Within r²SCAN, Ti3VO8 [#71] is found to have a volume of 10 Å³/atom.
Ti3Te2Se [#155] was studied in optPBE-vdW, where its volume equals 20 Å³/atom.
Within SevenNet-l3i5 (machine-learned potential), Sc6AsP2Sb3 [#12] (-1% equibiaxial strain in (010)) is found to have a volume of 22 Å³/atom.
Within SG4, AgHBr2 [#140] is found to have a volume of 20 Å³/atom.
Ta2In [#139] was studied in PET-OMat-S (machine-learned potential), where its volume equals 19 Å³/atom.
BaMoSe3 [#194] (at 1 gigapascals) was studied in r²SCAN, where its volume equals 26 Å³/atom.
Zn4Hg3Se3Te4 [#160] was studied in Stillinger-Weber (force field), where its volume equals 28 Å³/atom.
Within GGA-PBEsol, TiMnAs [P-62m] (spins parallel) is found to have a volume of 13 Å³/atom.
Pd2Sn3Pb [#224] was studied in GGA-PBEsol, where its volume equals 23 Å³/atom.
Within HSE12, Pt12AlSi3 [P4/mmm] is found to have a volume of 14 Å³/atom.
ZrIr2Co [#123] was studied in mBEEF, where its volume equals 14 Å³/atom.
Within SevenNet-0 (machine-learned potential), SrRhCoSnSi [Imm2] is found to have a volume of 20 Å³/atom.
Within PET-OMat-S+D3(BJ) (machine-learned potential), C6H8Al2O4 [#2] (-1% [001] uniaxial strain) is found to have a volume of 9 Å³/atom.
PtB [I4/mmm] was studied in GGA-PBEsol, where its volume equals 14 Å³/atom. Experimentally, PtB (P63/mmc) has a volume of 9.91 Å³/atom (diffraction).
Within r²SCAN, Ba2AlGaSn2H2 [P3m1] is found to have a volume of 24 Å³/atom.
Ba2LaBiO6 [C2/m] was studied in GGA-PBEsol, where its volume equals 17 Å³/atom.